DFT results

| Crystal | Space group | Case | measured | Method | Mean atomic volume [A^3/atom] |
|---|---|---|---|---|---|
| TiPdGe | F-43m | +0.75% biaxial strain in the (110) plane | unstrained TiPdGe (P-62m): volume 15.52 Å³/atom (293 K, diffraction) | revPBE0 | 17 |
| half-Heusler TaFeSb | F-43m | +0.8% biaxial strain in the (111) plane | - | MS1 | 17 |
| beta-MoB$_2$ | R$\bar{3}$m | at 10 GPa | MoB2 (P6/mmm) at ambient pressure: volume 8.36 Å³/atom (diffraction) | r²SCAN-L | 9 |
| La2TeSeO6F2 | P1 | - | - | r2SCAN meta-GGA | 19 |
| SrCaAlNbO6 | F-43m | - | - | TM | 12 |
| Zr$_4$GeC$_2$As | P$\bar{6}$m2 | - | - | PET-OMAD-S (machine-learned potential) | 16 |
| ordered Mg$_{0.25}$Cd$_{0.25}$Hg$_{0.5}$Se | Cm | - | - | DFT (PBEsol) | 28 |
| Al5P2AsSb2 | I-4m2 | - | - | mBEEF | 24 |
| Cd$_2$HfO$_4$ | C2/m | - | - | PET-MAD-S 1.6 (machine-learned potential) | 13 |
| Cs$_2$AgBiCl$_6$ double perovskite | - | - | volume 31.43 Å³/atom (293 K, diffraction) | DFT (PBEsol) | 30 |
| Cu$_2$Ni | Cmcm | - | - | r²SCAN+SOC | 11 |
| CaGeN | P4/nmm | - | - | r2SCAN meta-GGA | 16 |